compound & space group & case & expt. & method & remark & result \\
\hline
MnCo7 & P4/mmm & - & - & MEAM (force field) & without LO-TO splitting & highest phonon wavenumber at q = 0 (without LO–TO splitting) 262 cm⁻¹ \\
PbCdSSe & P4/mmm & - & - & MACE-MPA-0 (machine-learned potential) & - & Hill-averaged shear modulus G$_H$ 24.46 GPa; VRH Young's modulus 63.04 GPa; c$_{11}$ 83.27 GPa; c$_{12}$ 42.71 GPa; c$_{13}$ 25.26 GPa; c$_{33}$ 94.37 GPa \\
GaCuSTe & R3m & -2% uniaxial strain along [0001] & - & PBEsol & - & lattice parameter a 3.986 angstrom; lattice constant c 19.20 angstrom; density 5.525 g/cm3; avg. NN distance r$_{NN}$ 2.337 angstrom; longest center-to-vertex distance in the S coordination polyhedron 2.321 angstrom; mean ε$_{trans}$ 0.429 % \\
titanium(III) chloride & - & 2D sheet & - & PBE & - & electron affinity χ 5.15 eV \\
GeBi2Sb2I2 & R-3m & -0.8% biaxial strain in the (0001) plane & - & rev-vdW-DF2 & - & average volume per atom 33.2 A^3/atom \\
LaTi2NbO7 & Cmcm & - & - & MACE-MPA-0 (machine-learned potential) & without LO-TO splitting & highest phonon wavenumber at q = 0 (without LO–TO splitting) 610 cm⁻¹ \\
Y$_2$La$_2$N$_3$F$_3$ & Pm & +1.6% uniaxial strain along [001] & - & HSE06@PBE & - & theoretical smallest direct gap 3.445 eV \\
ordered In$_{0.5}$Ga$_{0.5}$Se & - & 2D sheet, +2% uniaxial strain along a shortest lattice vector & - & LDA & - & lowest zone-center optical phonon frequency (negative if imaginary) 43.88 cm⁻¹ \\
Li2AuSn & F-43m & at 6 GPa & Li2AuSn (F-43m) at ambient pressure: volume 16.68 Å³/atom (diffraction) & PBEsol & - & average volume per atom 15.6 A^3/atom \\
TiNbN2 & R-3m & - & - & PBE & without LO-TO splitting & highest phonon wavenumber at q = 0 (without LO–TO splitting) 545 cm⁻¹ \\
CdCuO2 & R3m & - & - & SevenNet-l3i5 (machine-learned potential) & - & formation energy -0.63 eV atom⁻¹ \\
ZrSi$_2$O$_6$ & C222 & +4.5% shear strain between [001] and [100] & - & rigid-ion Morse (force field) & - & energy difference ΔE with respect to the unstrained lattice 0.980 meV/atom; shear stress 0.487 GPa \\
SnRu$_2$Sr$_3$O$_9$ & P4/mmm & - & - & LDA & - & net magnetic moment μ 0.00 μB/atom \\
Fe2P-type barium chloride & - & - & - & PBE0@PBE & - & theoretical energy band gap 6.62 eV \\
CNTSe & I-4 & +1% biaxial strain in the (110) plane & - & PBE & - & density of states within about 0.2 eV of the Fermi energy 0.726 states/eV per atom \\
VPbY$_3$O$_8$ & Cmcm & - & - & r2SCAN & - & net magnetic moment μ 0.00 μB/atom \\
Ti$_2$ZrHfSi$_4$ & Pm & +3% uniaxial strain along [001], other dimensions held & - & PBE & - & avg. NN distance r$_{NN}$ 2.558 angstrom; shortest Hf–X distance (X in the first shell) 2.675 angstrom; longest center-to-vertex distance in the Hf coordination polyhedron 2.889 angstrom \\
MoSeTe & - & sheet, +3% biaxial strain in its plane & - & RPBE & - & work function 4.72 eV \\
VLa$_4$NaO$_8$ & Cmmm & - & - & PBE+U & - & formation energy -3.29 eV atom⁻¹ \\
ReSeTe & - & 2D sheet & - & PBE & - & work function 4.03 eV \\
molybdenum & Im-3m & - & band gap 0 eV (a metal, no gap) & LDA (VWN) & - & theoretical energy band gap 0.00 eV \\
InAl$_2$Ga$_3$N$_3$P$_3$ & P31m & - & - & PBE & - & lattice parameter a 6.175 angstrom; lattice constant c 5.921 angstrom; density 4.356 g/cm3; avg. NN distance r$_{NN}$ 2.098 angstrom; shortest N–X distance (X in the first shell) 1.991 angstrom; longest center-to-vertex distance in the N coordination polyhedron 2.005 angstrom \\
CaPd2Si2 & I4/mmm & - & - & PBE & - & density of states within about 0.2 eV of the Fermi energy 0.527 states/eV per atom; intraband plasma frequency ω$_p$ (isotropic average) 5.169 eV; bare in-plane plasma frequency ω$_p$,ab 5.054 eV; Drude plasma frequency for light polarized along c 5.392 eV; bulk resistivity × MFP, directional mean 11.01 10⁻¹⁶ Ω m²; product of resistivity and electron mean free path in the ab plane 10.69 10⁻¹⁶ Ω m² \\
SbNiS$_3$ & C2/m & - & - & rVV10 & - & average volume per atom 20.2 A^3/atom \\
ordered Ta$_{0.5}$Nb$_{0.5}$N & P-6m2 & -2% biaxial strain in the (0001) plane & - & PET-OMAD-S (machine-learned potential) & - & average volume per atom 10.2 A^3/atom \\
TiSiC$_2$ & P6$_3$mc & - & - & PBEsol & - & density 3.591 g/cm3; avg. NN distance r$_{NN}$ 1.913 angstrom; lattice parameter a 3.222 angstrom; lattice constant c 10.29 angstrom; avg. NN distance at the Ti site (4 neighbors) 2.001 angstrom \\
lead(II) telluride & Cmcm & - & PbTe (rock salt, Fm-3m): band gap 0.19 eV (4 K, earlier experiment) & LDA & - & theoretical energy band gap 0.41 eV \\
PdCoSi2 & P4/mmm & - & - & PBE & - & density 7.363 g/cm3; avg. NN distance r$_{NN}$ 2.481 angstrom; lattice parameter a 2.832 angstrom; lattice constant c 6.228 angstrom; avg. NN distance at the Pd site (14 neighbors) 2.776 angstrom \\
MnP-type iron monophosphide & Pnma & - & - & PBEsol & doubtful & density of states within about 0.2 eV of the Fermi energy 0.266 states/eV per atom \\
PtOTe & P3m1 & - & - & rev-vdW-DF2 & doubtful & density of states within about 0.2 eV of the Fermi energy 0.101 states/eV per atom \\
NiAs$_2$O$_6$ & P-31m & - & ordered moment 2.11 μB (for Ni, neutron powder diffraction) & PBE & - & largest single-site spin moment (m$_{max}$) 1.649 μ_B \\
ZrTiO4 & I-4m2 & +2% biaxial strain in the (001) plane, other dimensions held & - & LDA & doubtful & direction-averaged hole mass m$_h$ (harmonic mean) 2.507 m0 \\